Compound & Symmetry & Case & Functional & Remark & Result & experiment \\
\hline
TaTi$_{2}$VSi$_{4}$ & Pmmm, orthorhombic & biaxially strained by -3.6% in the (001) plane & PBE & - & volume 14.1 Å³/atom & - \\
Ag$_{3}$Cu$_{3}$Sn$_{2}$ & Pmm2, orthorhombic & +2.25% shear deformation between [010] and [100] & PET-OMAD-S (machine-learned potential) & - & energy relative to the unstrained cell 0.727 meV/atom; shear stress 0.749 GPa & - \\
LiScBr4 & Cmmm & - & PBE0 & - & calculated smallest direct gap 4.128 eV & - \\
SiO$_{2}$ & I4$_{1}$/amd, tetragonal & - & rigid-ion Morse (force field) & doubtful: it relaxed to a cell whose proportions differ from the given one's by over 8% & bulk modulus 261 GPa & SiO2 (amorphous): bulk modulus 36.5 GPa (isothermal) \\
WMo$_{2}$GeSi$_{5}$ & Cm, monoclinic & -3.6% strain along [010], no Poisson relaxation & LDA & - & density of states within about 0.2 eV of the Fermi level 0.098 states/eV per atom & - \\
cubic PbTiO3 & Pm-3m & - & PET-MAD-S 1.6 (machine-learned potential) & - & shear modulus (Hill average) 96.76 GPa; Young's modulus (Hill average) 245.3 GPa; elastic constant C11 294.5 GPa; elastic constant C12 116.7 GPa; elastic constant C44 102.4 GPa; Poisson's ratio (Hill average) 0.268 & C11 234 GPa (cubic paraelectric, 783 K), C44 62 GPa (cubic paraelectric, 783 K); PbTiO3 (P4mm): Young's modulus 81 GPa (298 K); PbTiO3 (phase not stated): Poisson's ratio 0.2 (approximate, ceramic with PbTiO3 main phase) \\
Cr$_{3}$FeSi$_{4}$ & R3, rhombohedral & biaxially strained by +3.6% in the (0001) plane & LDA & - & net magnetic moment 0.00 μB/atom & - \\
Sr$_{2}$CdTeO$_{6}$ & C2/m, monoclinic & - & PBEsol & - & volume 13.6 Å³/atom & - \\
IrAsS & Pmn2$_{1}$, orthorhombic & - & LDA & - & volume 16.5 Å³/atom & - \\
InGaAlP$_{3}$ & P3m1, trigonal & -2.25% strain along [1-100], no Poisson relaxation & GFN1-xTB (tight binding) & without LO-TO splitting & highest zone-center phonon frequency 399 cm-1 & - \\
Ta$_{2}$Si$_{3}$C$_{5}$ & P3m1, trigonal & - & MACE-MPA-0 (machine-learned potential) & without LO-TO splitting & highest zone-center phonon frequency 776 cm-1 & - \\
Sr$_{2}$H$_{3}$I & P-3m1, trigonal & +2% strain along [1-100], no Poisson relaxation & PBE & doubtful & mean electron effective mass 0.57 m_e & - \\
Cu2O & Pn-3m & at 9 GPa & GW (G0W0@PBEsol) & - & calculated smallest direct gap 1.031 eV & Cu2O (Pn-3m) at ambient pressure: band gap 2.1 eV (direct) \\
MnFe2Pd4Pt5 & Pmm2 & on the lattice of MnFe2Pd4Ni5 & PBEsol & - & mean distance to the nearest neighbour 2.568 Å; mean distance from the Pt site to its 12 nearest neighbours 2.596 Å & - \\
Ge$_{3}$Si$_{13}$ & Pm, monoclinic & biaxially strained by +0.75% in the (001) plane & Tersoff (force field) & - & volume 20.7 Å³/atom & - \\
GeBi$_{2}$Sb$_{2}$Te$_{7}$ & P3m1, trigonal & biaxially strained by -0.8% in the (0001) plane & rev-vdW-DF2 & doubtful: the gap is so narrow that the bands may be inverted & mean electron effective mass 0.11 m_e & - \\
Ga$_{3}$AlP$_{2}$As$_{2}$ & Cm, monoclinic & +0.75% axial strain in the [001] direction & PBE & doubtful & static dielectric constant 13.7 & - \\
NaLiO4 & P2/m & - & SevenNet-l3i5 (machine-learned potential) & - & volume 11.2 Å³/atom & - \\
GeS$_{2}$O$_{6}$ & P2$_{1}$/c, monoclinic & - & PBEsol & doubtful & hole mass (harmonic mean over directions) 3.710 m_e & - \\
Pb$_{3}$Zr$_{2}$TiO$_{9}$ & Amm2, orthorhombic & biaxially strained by -1% in the (001) plane & PBE & - & volume 14.1 Å³/atom & - \\
CrOsO6 & P4/mbm & +1% biaxial strain in the (001) plane & r2SCAN & - & volume 12.1 Å³/atom & - \\
Mo$_{2}$TiN$_{3}$ & P2/m, monoclinic & - & PET-OMAD-S (machine-learned potential) & - & volume 9.7 Å³/atom & - \\
TiO2 & C2/c & - & r2SCANh & - & calculated band gap 4.95 eV & TiO2 (anatase, I41/amd): band gap 3.2 eV (bulk value) \\
Si$_{2}$AsP & - & two-dimensional crystal, +1% in-plane biaxial strain & AM05 & - & electron affinity 3.74 eV & - \\
SrO2 & I4/mmm & on the lattice of BaO2 & GW (G0W0@PBE) & - & calculated band gap 4.85 eV & - \\
CoF$_{3}$ & R-3c, rhombohedral & - & r2SCAN & - & density of states within about 0.2 eV of the Fermi level 0.748 states/eV per atom; spin polarisation near the Fermi level -100 %; largest spin moment on one atom 3.143 μB & ordered moment 4.4 μB (rhombohedral VF3 type, for Co, neutron diffraction) \\
WMo$_{7}$N$_{8}$ & P3m1, trigonal & biaxially strained by -1.5% in the (0001) plane & PET-OMAD-S (machine-learned potential) & - & energy relative to the unstrained cell 7.721 meV/atom; mean in-plane stress, positive in tension -8.596 GPa & - \\
W$_{6}$Ag & Fmmm, orthorhombic & biaxially strained by -0.8% in the (100) plane & PBEsol & - & calculated band gap 0.00 eV & - \\
Mo$_{2}$SSe$_{3}$ & - & two-dimensional crystal & PBEsol & doubtful & electron affinity 3.73 eV & - \\
CSi$_{3}$O$_{8}$ & C2/m, monoclinic & - & WC & doubtful & mean electron effective mass 2.06 m_e & - \\
tetragonal TlInSe$_{2}$ & I4/mcm, tetragonal & - & SevenNet-l3i5 (machine-learned potential) & - & volume 29.9 Å³/atom & volume 27.90 Å³/atom (diffraction) \\
Ta$_{2}$AsP & Imm2, orthorhombic & - & PBE & - & density of states within about 0.4 eV of the Fermi level 0.185 states/eV per atom; energy relative to the P-6m2 order with 25% unlike pairs 20.59 meV/atom & - \\